Task: estimate the GW (G0W0 from PBE) result for C40 CrSi2 (P6222) (+0.5% uniaxial strain along [0001]).
Answer: calculated Eg 0.5 eV
In experiments on unstrained CrSi2 (P6222), the band gap is 0.35 eV.

Task: estimate the r²SCAN+D3(BJ) result for ordered Hf0.5Zr0.5NbN2 (P3m1) (remark: doubtful: it includes the strain energy of another functional's geometry).
Answer: E_f -1.2 eV/atom

Q: What does rev-vdW-DF2 give for ordered CdSe0.75Te0.25 (P4/mmm)?
A: The DOS within ~0.2 eV of EF is 0.304 states/eV per atom.

Q: What does r²SCAN+rVV10 give for ordered Sn0.5Si1.5O3 (R3) (R3 order with 46% unlike pairs)?
A: The lattice constant a is 4.832 Å, the c lattice constant is 18.88 Å, the D_calc is 3.901 g/cm3 and the average nearest-neighbor distance ⟨dNN⟩ is 1.840 Å.